Simulation summary

Formula, Symmetry, Case, observed, Method, Result
ordered W0.25Mo0.75Te2, #25, "+2% uniaxial strain along [001], other dimensions held", -, rev-vdW-DF2, uniaxial normal stress (compression negative) 2.383 GPa
ScInGa2N4, #6, +1.5% uniaxial strain along [100], -, DFT (PBEsol), calculated bandgap 1.36 eV
2H-CuScO2, -, -1% biaxial strain in the (0001) plane, "unstrained CuScO2 (3-layer polytype, R-3m): optical gap = 3.88 eV (powder, UV-vis absorption spectra)", GW (G0W0 from PBE), calculated E_g^dir 3.554 eV
EuSrHfSnO6, #216, -, -, DFT (PBE), crystallographic density D_x 7.513 g/cm³; mean nearest-neighbour (NN) spacing 2.231 Å; a 8.240 Å; average nearest-neighbor distance at the 6-coordinate Sn site 2.060 Å